Q: What does HSE06 hybrid DFT give for zinc blende GaP (F-43m)?
A: The calculated direct gap E_g^dir is 2.79 eV.
In experiments on it, the smallest direct gap is 2.8 eV (zincblende, 0 K).

Task: estimate the r2SCAN meta-GGA result for the (10-12) face of 6H-BaFeO3 (P63/mmc).
Answer: E_surf 1.07 J/m2

Q: What does the RPA on the spins' coupling (on r²SCAN+U's orbitals) give for K3MoF6 (Fm-3m) (remark: too small to rank the orders)?
A: The RPA energy gain of ferromagnetic over antiparallel alignment is 0.0 meV per magnetic atom.

Q: What does r²SCAN+U+rVV10 give for sarcopside-type Ni3(PO4)2 (remark: the magnetic order is undecided)?
A: The net magnetic moment μ is 0.15 μB/atom.

Task: estimate the diffusion Monte Carlo on cohesion (with LDA's fixed nodes) result for orthorhombic Ba2MgP2 (Cmc21).
Answer: diffusion Monte Carlo cohesive energy 3.56 eV per atom

Q: What does a constant relaxation time in r²SCAN with spin-orbit coupling give for LaCoAl4 (Pmma) (temperature: 300, doping: 20)?
A: The constant-relaxation-time thermoelectric power for 10²⁰ electrons/cm³ at 300 K is -9 μV K⁻¹ and the p-type Seebeck coefficient S (CRTA, p = 10²⁰ cm⁻³, T = 300 K) is -1 μV K⁻¹.

Q: What does PBEsol+DMFT at 600 K with no U on the anions, paramagnetic give for α-SrMnO3 (P63/mmc) (double counting: following, bands: pbesol, kelvin: 600)?
A: The band gap of the paramagnetic state from DMFT is 1.35 eV, the maximum single-axis long-lived local moment of the paramagnetic phase from DMFT is 2.73 μ_B and the largest DMFT instantaneous on-site magnetic moment (z component) is 2.99 μ_B.
As measured, SrMnO3 (4H hexagonal perovskite, P63/mmc) has a band gap of 2.5 eV (film, UV-Vis transmission).

Q: What does r2SCAN meta-GGA give for monoclinic Na3SbO4 (P2/c)?
A: The net magnetic moment μ is 0.00 μB/atom.

Task: estimate the a learned potential, Reuss's bound at 300 K, on a structure that the potential relaxed and DFT didn't result for V4AlC3 MAX phase.
Answer: Reuss bulk modulus at 300 K from a machine-learning interatomic potential 215.9 GPa

Q: What does r2SCAN meta-GGA give for rhombohedral Ga2Ti5N3 (R-3m)?
A: The D_calc is 5.72 g/cm3, the energy relative to the most stable decomposition products is 13 meV per atom, the cohesion energy is 5.79 eV per atom and the Fermi-level density of states is 0.56 per eV per atom.

Q: What does HSE06 hybrid DFT give for Ba2SrTeO6 (R-3)?
A: The calculated bandgap energy is 5.28 eV.

Task: estimate the DFT (PBEsol) result for hexagonal YV6Sn6 (P6/mmm).
Answer: bulk modulus 133 GPa

Task: estimate the r2SCAN meta-GGA result for hexagonal Y2Fe2Cl (P63/mmc).
Answer: shear modulus of elasticity 29 GPa and modulus of elasticity 77 GPa

Task: estimate the diffusion Monte Carlo on cohesion (with LDA's fixed nodes) result for tetragonal Sr2TeF2 (I4/mmm).
Answer: diffusion Monte Carlo cohesive energy 4.86 eV per atom

Task: estimate the HSE06 hybrid DFT result for dreyerite (BiVO4).
Answer: calculated direct gap E_g^dir 3.74 eV

Q: What does r²SCAN+rVV10 give for cubic Ca2FeH6 (Fm-3m)?
A: The shear modulus of elasticity is 51 GPa and the modulus of elasticity is 121 GPa.

Q: What does G0W0 from HSE06 give for tetragonal Ag2InGaTe4 (I-4)?
A: The lowest direct QP gap from one-shot GW starting from HSE06 is 1.32 eV and the difference between the lowest direct and fundamental band gaps (E_dir − E_g) from G₀W₀ on top of HSE06 is 0.00 eV.
As measured, AgGa0.5In0.5Te2 (alloy, I-42d) has a band gap of 1.12 eV (film, 295 K, optical absorption edge).

Q: What does r2SCAN meta-GGA give for monoclinic FeSbS (P21/c) (remark: the crystal is unstable)?
A: The reaction energy for loss of solid sulfur is 0.76 eV per S atom.

Q: What does PBEsol+DMFT at 600 K with a fixed double counting, paramagnetic give for hexagonal La2Mn3Cu9Sb7 (P-6)?
A: The band gap of the paramagnetic state from DMFT is 0.0 eV, the largest DMFT instantaneous on-site magnetic moment (z component) is 3.89 μ_B and the maximum single-axis long-lived local moment of the paramagnetic phase from DMFT is 3.81 μ_B.

Q: What does r²SCAN+rVV10 give for chalcopyrite CuAlSe2 (I-42d)?
A: The net magnetic moment μ is 0.00 μB/atom.

Task: estimate the r²SCAN+rVV10 result for cubic LiMgAuSn (F-43m).
Answer: heat of formation -0.42 eV per atom

Q: What does r2SCAN meta-GGA give for cubic ScRh2Pb (Fm-3m)?
A: The average volume per atom is 17.2 Å³ per atom.

Task: estimate the anisotropic Eliashberg theory in r²SCAN result for monoclinic Dy2Al3Si2 (C2/m).
Answer: r2SCAN superconducting critical temperature from the anisotropic Eliashberg equations 0.0 K

Task: estimate the r2SCAN meta-GGA result for the (210) surface of Ag2GaBO4 (I-4).
Answer: E_surf 0.95 J/m2